DFT results

[MACE-MPA-0 (machine-learned potential)] Al1 N2 Sc1 (No. 129): formation energy from the elements = -1.5 eV per atom
[r2SCAN] Si2 Y1 (No. 166): formation energy from the elements = -0.6 eV per atom
[SevenNet-l3i5 (machine-learned potential)] Hf2 N4 Nb1 Ti1 (No. 119): B0 = 270 GPa
[MACE-MPA-0+D3(BJ) (machine-learned potential)] S1 Te1 Zn2 (No. 156), -3% biaxial strain parallel to (0001), zero out-of-plane strain: energy relative to the unstrained structure = 19.07 meV/atom, average in-plane normal stress (+ tensile, − compressive) = -4.628 GPa
[PBEsol] Al1 B1 N2 (No. 156), (10-10)-plane biaxial strain: +2.4%: length of lattice vector c = 4.781 Å, mass density = 3.214 g/cm^3, nearest-neighbor distance averaged over all atoms = 1.645 Å, shortest N–neighbor distance in the first coordination shell = 1.540 Å, longest N–X distance (X = first-shell neighbor) = 1.934 Å, relative change in the (10-10) interplanar spacing = -1.366 %
[LDA] C2 Nb1 Ta1 (No. 164): formation energy from the elements = -0.3 eV per atom
[revPBE] Al1 Ga1 N2 (No. 166) (remark: doubtful): hole effective mass (harmonic mean over directions) = 0.873 m₀
[r2SCAN] cubic Laves phase LaPt2: B0 = 156 GPa
[PBE] Cd1 Mg3 Te4 (No. 8): hole effective mass (harmonic mean over directions) = 0.372 m₀, formation energy referenced to the P63mc phases of CdTe and MgTe = 1.856 meV/atom
[LDA] AuCu3-type ScIn3 (No. 221) (remark: doubtful): mean Fermi velocity ⟨vF⟩ = 6.414 10⁵ m/s
[PBEsol] InYAl2N4 (I-4): frequency of the lowest Γ-point optical mode (negative values denote imaginary frequencies) = 162.9 cm-1, direction-averaged optical dielectric constant = 6.244, orientation-averaged phonon thermal conductivity at room temperature = 21.08 W m⁻¹ K⁻¹, κ_lat ⊥ c at room temperature = 21.65 W m⁻¹ K⁻¹, κL,c(300 K) = 19.93 W m⁻¹ K⁻¹, isotropic average of the lattice thermal conductivity tensor at room temperature in the absence of isotopic disorder = 21.12 W m⁻¹ K⁻¹
[PET-OMAD-S (machine-learned potential)] orthorhombic FeSe2: Hill-averaged shear modulus GH = 90.53 GPa, E_Hill = 219.4 GPa, isotropic Poisson ratio (VRH) = 0.211, polycrystalline longitudinal elastic wave velocity vl = 5.763 km s⁻¹, polycrystalline shear wave velocity = 3.486 km s⁻¹, Debye temperature ΘD from the average sound velocity = 456.4 K; vs lab value: Debye temperature 366 K (calorimetric)
[PBEsol] N3 Sc4 Se1 (No. 221): V/N = 13 Å3/atom
[PBE] Al5 Ti2 W1 (No. 123) (remark: doubtful: it includes the strain energy of another functional's geometry): formation energy from the elements = -0.3 eV per atom
[LDA] columbite TiO2: computed band-gap energy = 2.5 eV; vs lab value: TiO2 (Pbcn): optical gap 3.18 eV (nanostructure, roughly, taken as an indirect gap, at an unstated temperature, by EELS and diffuse reflectance, on a nanocrystalline powder)
[PBEsol] fluorite CdF2, (001)-plane biaxial strain: +2.4%: frequency of the lowest Γ-point optical mode (negative values denote imaginary frequencies) = 192.7 cm-1
[PBEsol] Al1 C2 Sc2 (No. 139): V/N = 13 Å3/atom
[PBEsol] cubic RuSe2: B0 = 161 GPa
[SevenNet-l3i5 (machine-learned potential)] rock-salt ZrN (Fm-3m), at 10 GPa: V/N = 12 Å3/atom; vs lab value: ZrN (Fm-3m) at ambient pressure: volume 11.99 Å³/atom (diffraction)
[PBEsol] Ca1 Si2 (No. 139) (remark: doubtful: the cell is unstable against strain in DFT): C11 = 64.34 GPa, C12 = 30.14 GPa, C13 = -3.18 GPa, C33 = 189.7 GPa, C44 = -34.46 GPa
[PBEsol] Al2 As1 Sb1 (No. 115), (001)-plane biaxial strain: -2%: relative change in the (001) interplanar spacing = 1.958 %
[r2SCAN] AlB2-type ZrB2 (P6/mmm): (ρλ)_c = 24.53 10⁻¹⁶ Ω m²
[PBEsol] Li1 O2 Rh1 (No. 166): V/N = 12 Å3/atom
[HSE06] Ga1 N2 Sc1 (No. 156), at p = 10 GPa: computed lowest direct bandgap = 3.763 eV